Computed values

Task: estimate the r²SCAN result for ordered Ga0.5Al0.5BN2 (space group #156).
Answer: conduction-band effective mass 0.47 m_e

Task: estimate the GFN1-xTB (tight binding) result for boron phosphide (BP) (space group #187).
Answer: computed smallest valence-to-conduction band gap at the same k-point 0.733 eV
In experiments on BP (F-43m), the smallest direct gap is 4.25 eV (film, photo- and electroreflectance).

Q: What does PBE0 give for beta-quartz silicon dioxide?
A: The computed energy band gap is 8.17 eV.
In experiments on SiO2 (amorphous, fused silica), the band gap is 9.0 eV (298 K).

Q: What does SCAN give for hexagonal tantalum disilicide (+3% axial strain in the [1-100] direction)?
A: The DOS within ~0.2 eV of EF is 0.328 states/eV per atom, the elastic strain energy is 13.15 meV per atom and the tension-positive uniaxial stress is 9.517 GPa.

Task: estimate the PBE result for Ga3Al2N2As3 (space group #160) (-2.25% strain along the [0001] axis, no transverse cell relaxation).
Answer: DOS within ~0.2 eV of EF 0.081 states/eV per atom, elastic strain energy 5.661 meV per atom and tension-positive uniaxial stress -4.418 GPa

Q: What does PBE+D3(BJ) give for zinc(II) oxide (ZnO) (+0.75% (0001) biaxial strain)?
A: The volume is 12.2 Å³ per atom.
Measurements on unstrained ZnO (P63mc) find a volume of 11.90 Å³/atom (293 K, diffraction).

Task: estimate the PBE0 result for CuI (space group P4/nmm) (-2% uniaxial strain along [110]).
Answer: computed smallest valence-to-conduction band gap at the same k-point 3.451 eV
As measured, unstrained CuI (F-43m) has a band gap of 2.94 eV (300 K, direct).

Task: estimate the PET-MAD-S 1.6 (machine-learned potential) result for TiTa2NbAl12 (space group #47).
Answer: volume 15.6 Å³ per atom

Q: What does vdW-DF-C09 give for tellurium-I (at a pressure of 4.5 GPa)?
A: The lowest zone-center optical phonon frequency (negative if imaginary) is 83.38 cm-1.

Q: What does PBEsol give for SrPb3 (space group Pm-3m) (-1% biaxial strain in the (001) plane) (remark: doubtful)?
A: The DOS within ~0.2 eV of EF is 0.441 states/eV per atom, the average vF is 4.687 10⁵ m/s and the elastic strain energy is 1.041 meV per atom.

Q: What does WC give for SrZrO3 (space group Pm-3m) (on the lattice of SrTiO3) (remark: without LO-TO splitting)?
A: The highest-frequency Γ mode without LO–TO splitting is 852 cm-1.

Task: estimate the BLYP result for ordered Hf0.5Zr0.5O2 (space group #59) (at a pressure of 8 GPa).
Answer: volume 11.4 Å³ per atom

Task: estimate the PBE+D3(BJ) result for VAsCl (space group #38) (-4.5% (100) biaxial strain).
Answer: DOS within ~0.4 eV of EF 0.596 states/eV per atom, spin polarization near EF 2.81 %, elastic strain energy 39.05 meV per atom and ⟨σ∥⟩ (tension positive) -9.021 GPa

Q: What does PBE give for Al3As2Sb (space group #119) (+2% (001) biaxial strain)?
A: The elastic strain energy is 5.847 meV per atom and the ⟨σ∥⟩ (tension positive) is 1.788 GPa.

Task: estimate the PBEsol result for SnGeSi5C5 (space group #8) (+1% (001) biaxial strain).
Answer: volume 17.0 Å³ per atom

Q: What does PBE+U give for EuLaZn5Sn (space group #63)?
A: The cell length a is 4.626 Å, the lattice constant b is 16.80 Å and the lattice constant c is 9.222 Å.

Task: estimate the PBE result for Mg10GeBi (space group #5) (at a pressure of 3 GPa).
Answer: maximum first-shell Ge–neighbour separation r_max 3.159 Å and (V − V0)/V0 -6.426 %

Task: estimate the r²SCAN result for WMo2C3 (space group #187) (at a pressure of 6 GPa) (remark: without LO-TO splitting).
Answer: highest-frequency Γ mode without LO–TO splitting 734 cm-1

Q: What does PBE give for FeNiGe2 (space group #26) (-0.75% (001) biaxial strain)?
A: The cell length a is 3.249 Å, the lattice constant b is 5.988 Å, the lattice constant c is 5.559 Å, the crystallographic density Dx is 7.978 g/cm³, the average nearest-neighbor distance is 2.359 Å and the shortest bond length from Ge to its first coordination sphere is 2.352 Å.

Task: estimate the PET-MAD-S 1.6 (machine-learned potential) result for YScN2 (space group #166).
Answer: formation energy per atom -2.06 eV/atom

Task: estimate the LDA result for CoNiSi4 (space group R-3m) (+2% biaxial strain in the (10-10) plane).
Answer: computed energy band gap 0.00 eV

Q: What does PET-OMAD-S (machine-learned potential) give for cubic tungsten(VI) oxide (-3% (110) biaxial strain) (remark: without LO-TO splitting)?
A: The highest-frequency Γ mode without LO–TO splitting is 723 cm-1.

Q: What does optB88-vdW give for Mn2Fe2N (space group #65) (-2.25% strain along the [001] axis, no transverse cell relaxation)?
A: The magnetic moment is 1.06 μ_B/atom.

Q: What does revPBE give for AuCu3-type LuPd3?
A: The DOS within ~0.2 eV of EF is 0.536 states/eV per atom and the average vF is 4.326 10⁵ m/s.

Q: What does PBEsol give for Si5C3Ge2 (space group #44)?
A: The DOS within ~0.2 eV of EF is 0.164 states/eV per atom.

Task: estimate the PBE result for ordered In0.5Al0.5P (space group #115) (+1% (001) biaxial strain) (remark: without LO-TO splitting).
Answer: highest-frequency Γ mode without LO–TO splitting 392 cm-1

Q: What does r²SCAN give for SnIn (space group Imma) (remark: doubtful: it includes the strain energy of another functional's geometry)?
A: The formation energy per atom is 0.12 eV/atom.

Task: estimate the r²SCAN result for Ag6GaSb (space group #25) (-2.25% axial strain in the [100] direction).
Answer: maximum first-shell Ag–neighbour separation r_max 3.253 Å and ⟨ε⊥⟩ 0.962 %

Task: estimate the LAK result for ordered In0.6Ga0.2Al0.2As (space group #8).
Answer: hole effective mass (harmonic mean over directions) 0.128 m_e

Task: estimate the r2SCAN+D3(BJ) result for TiBr4 (space group C2/c) (+2.4% biaxial strain in the (001) plane, other dimensions held).
Answer: conduction-band effective mass 4.62 m_e

Q: What does non-SCC DFTB (tight binding) give for silicon carbide (SiC) (space group #194) (-1% axial strain in the [11-20] direction)?
A: The elastic strain energy is 1.407 meV per atom and the tension-positive uniaxial stress is -3.934 GPa.

Task: estimate the PBEsol result for Al6P5As (space group #156).
Answer: formation energy per atom -0.55 eV/atom